Simulation summary

RbHI2 (No. 140); r²SCAN+rVV10; density ρ: 3.90 g/cm³; E_coh: 2.39 eV/atom
LaB2C4 (No. 65); DFT-PBE; magnetic moment per atom: 0.00 μ_B/atom
Hg2SiO4 (Fddd); r²SCAN+rVV10; conduction-band effective mass: 0.43 m_e
LaCuPb (No. 186); DFT-r2SCAN; magnetic moment per atom: 0.00 μ_B/atom
SrZrN2 (No. 166); r²SCAN, of the electrons alone, at long wavelengths; optical birefringence: 0.205; refractive index n: 3.018
CaHBO3 (No. 4); r²SCAN+rVV10; volume per atom: 10.5 Å3/atom [lab value: CaHBO3 (P21/c): volume 10.61 Å³/atom (diffraction)]
BaSr2 (No. 71); DFT-r2SCAN; heat of formation: 0.01 eV/atom
L21 ScCu2In; linear response in PBEsol; electron-phonon coupling parameter λ_el-ph: 0.28
indium titanate (In2TiO5) (No. 44); DFT-r2SCAN; high-frequency relative permittivity: 4.14; lowest optic-mode frequency ω_opt,min: 105 cm-1; highest zone-centre phonon wavenumber with the longitudinal-optical (LO) correction: 846 cm-1; total hyperbolic bandwidth: 524 cm-1
rhombohedral beta-copper(I) thiocyanate; DFT-HSE06; calculated E_g: 3.35 eV [lab value: optical gap 3.6 eV (β, p-type, absorption edge at 345 nm, diffuse reflectance)]
lithium cadmium vanadate (LiCdVO4) (No. 82); DFT-r2SCAN; density ρ: 4.09 g/cm³; signed distance to the hull of all other phases (positive above): 65 meV atom⁻¹; E_coh: 4.84 eV/atom
LaBeI (No. 164); DFT-PBE; magnetic moment per atom: 0.00 μ_B/atom
TlIrBr6 (No. 148); rev-vdW-DF2; density ρ: 6.43 g/cm³; signed distance to the hull of all other phases (positive above): 40 meV atom⁻¹
LiMg2Pd3Sb3 (No. 44); DFT-r2SCAN; smallest principal plasma frequency ħω_p: 6.10 eV; solar absorptance α_s (flat surface): 28 %; −ε′/ε″ (633 nm): 3.80; reflectivity at 633 nm: 84 %; luminous transmittance in daylight (10 nm film): 82 %
CaB3C4N (No. 25); DFT-HSE06; heat of formation: -0.50 eV/atom
indium germanate (In2Ge2O7) (No. 227); DFT-r2SCAN; electronic part of the relative permittivity at the r²SCAN level: 4.30
NaAuPb (No. 44); DFT-r2SCAN; volume per atom: 25.6 Å3/atom
BaMgGa (P4/nmm); DFT-r2SCAN; volume per atom: 30.6 Å3/atom
post-perovskite NaCoF3; DFT-PBEsol; heat of formation: -2.07 eV/atom
Li3NbO4 (P63mc); DFT-r2SCAN; heat of formation: -2.61 eV/atom
ScThS3 (No. 63); r²SCAN+rVV10, from the optical spectrum; ω_p,intra: 2.20 eV
AgO2 (Pnnm); DFT-r2SCAN; signed distance to the hull of all other phases (positive above): 133 meV atom⁻¹
HoLuNb2C4 (No. 74); DFT-r2SCAN; heat of formation: -0.64 eV/atom
LiIn3Bi (No. 8); r²SCAN+rVV10; hyperbolic bandwidth: 0.00 eV; CIELAB chroma: 1; L*: 89; CIELAB red–green component: 1; yellowness (b*): 0.00; smallest principal plasma frequency ħω_p: 4.07 eV
NaScCl4 (No. 13); HSE06+D3; magnetic moment per atom: 0.00 μ_B/atom
MgIrH (No. 123); DFT-r2SCAN; heat of formation: -0.32 eV/atom
Ag6BiO8 (No. 225); DFT-r2SCAN; magnetic moment per atom: 0.00 μ_B/atom
CsTa(PO4)2 (No. 11); DFT-r2SCAN; heat of formation: -2.67 eV/atom
NbSiP (No. 129); DFT-r2SCAN; solar absorptance α_s (flat surface): 52 %; −ε′/ε″ (532 nm): 0.00; reflectivity at 532 nm: 47 %; luminous transmittance in daylight (10 nm film): 21 %; variation of reflectance R with polarisation at 532 nm: 7 points
RbGaO2 (P-62c); DFT-r2SCAN; heat of formation: -1.99 eV/atom
NaCl-type lanthanum monoxide; PBEsol, Reuss's bound at 300 K; PBEsol Reuss bulk modulus K_R at 300 K: 133.7 GPa
KCaSb (No. 129); DFT-HSE06; calculated min. direct gap: 2.43 eV